Simulation summary

* ZrAlC2 (P4/mmm, no. 123), (110) face, 4.6 Å thick layer: DFT-PBEsol surface energy per unit area 1.23 J/m2
* β-InSe (P63/mmc), sheet, 3 layers: PBEsol+D3 cleavage energy Ecl 0.40 J/m2
* hexagonal GeO2: DFT-PBEsol heat of formation -1.70 eV per atom; vs expt.: formation enthalpy = -550 kJ/mol (298 K, thermochemical tables)
* monoclinic ZrO2, (010) face, 7.8 Å thick layer: DFT-PBEsol valence band maximum below the vacuum level 3.65 eV
* BaSnS2 (P2_1/c, no. 14), (010) face, 12.0 Å thick layer: HSE06@PBE valence band maximum below the vacuum level 4.12 eV
* rock-salt TiN (Fm-3m), (001) surface, 19.1 Å film: WC electron work function 3.00 eV; vs expt.: TiN (Fm-3m): work function = 3.75 eV
* CuZnSn (Fmmm, no. 69), (110) face, 4.5 Å thick layer: PET-MAD-S 1.6 (machine-learned potential) surface energy per unit area 0.72 J/m2
* SiS2 (P4_2/nmc, no. 137): HSE06@PBE calculated Eg^dir 3.005 eV
* CaCl2-type CaBr2 (Pnnm, no. 58), (001) face, 10.8 Å thick layer: DFT-PBEsol avg. NN distance rNN 2.802 Å, slab thickness d between the centres of the outermost atoms 8.814 Å, shortest interatomic distance d_min 2.759 Å
* HfTiO4 (C2/m, no. 12): DFT (r2SCAN) calculated band gap 3.66 eV; vs expt.: HfTiO4 (orthorhombic, Pbcn): optical gap = 3.42 eV (film, annealed, indirect allowed transition, XPS Hf:Ti 0.38:0.62, optical absorption)
* LaPt5 (P6/mmm, no. 191): LAK DOS within ~0.4 eV of EF 0.628 states/eV per atom
* YCuAs2 (P4/nmm, no. 129): DFT (r2SCAN) unit-cell edge length a 3.887 Å, lattice constant c 9.920 Å; vs expt.: a = 3.888, c = 9.881 Å (293 K, diffraction)
* LaTe3, bromine dopant on a tellurium site (BrTe) (4-fold site) in a sheet, 1 of 24 replaced: DFT (LDA) DOS within ~0.4 eV of EF 0.673 states/eV per atom
* PtCuAl4 (P4/mmm, no. 123), (101) face, 6.7 Å thick layer: DFT-PBEsol surface energy per unit area 1.30 J/m2
* BiSb3Te6 (Pm, no. 6), sheet, 1-layer slab: DFT (LDA) me* 0.09 m₀
* Zr2NbN3 (P-3m1, no. 164): SevenNet-0 (machine-learned potential) mean atomic volume 11.9 Å^3/atom
* La2Ni2Ga3Al (Cmmm): DFT (r2SCAN) DOS within ~0.2 eV of EF 0.674 states/eV per atom
* In2TeSe (Cm, no. 8), sheet, 1-layer slab: HSE06@PBE (remark: doubtful) electron affinity (EA) 3.98 eV
* Ga2AlP3 (P3m1, no. 156), (11-20) face, 7.8 Å thick layer: DFT (LDA) electron affinity (EA) 4.40 eV
* beta-Ag2Te (P2_1/c, no. 14), (010) face, 4.4 Å thick layer: revPBE valence band maximum below the vacuum level 3.99 eV
* NbMoN2 (P63/mmc), (11-20) surface, 4.4 Å film: DFT-PBE DOS within ~0.2 eV of EF 0.830 states/eV per atom
* SnGe3O8 (Immm, no. 71): SevenNet-l3i5 (machine-learned potential) mean atomic volume 10.5 Å^3/atom
* MgO (Fm-3m), (110) surface, 8.9 Å film: DFT-PBEsol valence band maximum below the vacuum level 4.69 eV; vs expt.: MgO (Fm-3m): ionisation energy = 6.7 eV (MIES)
* Sn3GeO8 (Immm), neutral O vacancy (site 1 of 3), 24-atom cell, from the pure elements: DFT (r2SCAN) (remark: doubtful: it includes the strain energy of another functional's geometry) formation energy E_f 4.32 eV